We ran DFT (r2SCAN) on MnNiGe (No. 160) and found that its cell volume per atom is 13.9 Å³/atom. When Cs₇Cu₂Cl₁₁ (No. 2) is calculated with r²SCAN+rVV10, the cell volume per atom is 30.8 Å³/atom. When NaSrSb (Pnma) is calculated with r²SCAN+rVV10, the cell volume per atom is 31.6 Å³/atom. When Al(SO₄)F (No. 19) is calculated with hybrid DFT (HSE06), the cell volume per atom is 11.6 Å³/atom. We ran r²SCAN+rVV10 on tantalum dioxyfluoride (TaO₂F) (No. 7) and found that its cell volume per atom is 12.7 Å³/atom. When FeRhAs (No. 62) is calculated with DFT (r2SCAN), the cell volume per atom is 14.3 Å³/atom. We ran DFT (r2SCAN) on YAuIn (No. 189) (no spin) and found that its cell volume per atom is 22.8 Å³/atom. Experiment gives YAuIn (P-62m) a volume of 22.24 Å³/atom (diffraction). We ran DFT (PBE) on Li₂SeO₄·H₂O (No. 4) and found that its cell volume per atom is 11.9 Å³/atom. In experiments on it, the volume is 11.30 Å³/atom (293 K, diffraction).